DFT results

| Crystal | Symmetry | System | Theory | Remark | Result | experiment |
|---|---|---|---|---|---|---|
| InB3N3P | No. 25 | - | SCAN | doubtful: it includes the strain energy of another functional's geometry | formation energy -0.15 eV atom⁻¹ | - |
| PtNi3Ge2Si2 | No. 99 | -1% biaxial strain in the (001) plane | SevenNet-l3i5 (machine-learned potential) | - | volume per atom 13.2 Å³/atom | - |
| Mg3Zr3Tl2 | No. 38 | - | PBE | - | density of states N(E) averaged over approximately EF ± 0.2 eV 0.752 states/eV per atom | - |
| Ag2NiSn | No. 6 | +0.75% biaxial strain in the (001) plane | PBEsol | - | largest Sn–ligand distance in the first coordination shell 3.045 angstrom; out-of-plane strain ε⊥ for the (001) orientation -0.894 % | - |
| BSc2N3 | No. 156 | - | MACE-MPA-0 (machine-learned potential) | - | lowest optical phonon frequency at Γ (imaginary shown as negative) -276.2 cm-1 | - |
| ZnAl2O4 spinel | No. 227 | -2.4% biaxial strain in the (001) plane | PET-OMAD-S+D3(BJ) (machine-learned potential) | - | volume per atom 9.1 Å³/atom | unstrained ZnAl2O4 (Fd-3m): volume 9.46 Å³/atom (diffraction) |
| hexagonal close-packed Zn | - | at 15 GPa | r²SCAN | - | ΔV/V -14.48 % | - |
| MgCuZn4O6 | No. 156 | +3% biaxial strain in the (0001) plane | PBE | - | lattice constant a 3.377 angstrom; unit-cell parameter c 15.27 angstrom; crystallographic density Dx 4.901 g cm⁻³; average distance from each atom to its closest neighbor 2.015 angstrom; smallest first-neighbour distance of oxygen 1.999 angstrom; largest O–ligand distance in the first coordination shell 2.053 angstrom | - |
| Sb4SeTe5 | No. 166 | -0.75% biaxial strain in the (001) plane | PBE+D3(BJ) | - | out-of-plane strain ε⊥ for the (001) orientation 0.732 % | - |
| B2 CoAl | No. 221 | at 10 GPa | AM05 | - | calculated electronic band gap 0.00 eV | CoAl (Pm-3m) at ambient pressure: band gap 0 eV (metallic, no gap) |
| ZnCdP2S6 | - | freestanding sheet | HSE06 | - | electron affinity (EA) 3.69 eV | - |
| Zr4Cr2C3N3 | No. 99 | spins alternating (100) planes | PBE | - | crystallographic density Dx 6.505 g cm⁻³; average distance from each atom to its closest neighbor 2.134 angstrom | - |
| Gd2AuSn4 | No. 115 | on the lattice of Gd2AuBi4 | PW91 | doubtful | density of states N(E) averaged over approximately EF ± 0.2 eV 0.458 states/eV per atom; degree of spin polarisation around EF -2.97 % | - |
| Ag2MgHgAs2S6 | No. 1 | -0.75% uniaxial strain along [100] | HSE06+D3(BJ) | - | calculated electronic band gap 2.38 eV | - |
| TaRuCN | No. 160 | - | WC | doubtful: the gap is so narrow that the bands may be inverted | effective mass of electrons 0.56 m_e | - |
| KNbO3 | P4mm | - | HSE06@PBE | - | calculated Eg (direct) 4.349 eV | - |